How well do first-principles methods describe CsLuS2 (P63/mmc)?

### Lattice constant c
| source | value | notes |
|---|---|---|
| DFT (PBEsol) | 15.78 Å | calculated |
| DFT (r2SCAN) | 16.05 Å | calculated |
| measured | 15.951 Å | - |

### Lattice constant a
| source | value | notes |
|---|---|---|
| DFT (PBEsol) | 3.949 Å | calculated |
| DFT (r2SCAN) | 3.997 Å | calculated |
| measured | 3.98 Å | - |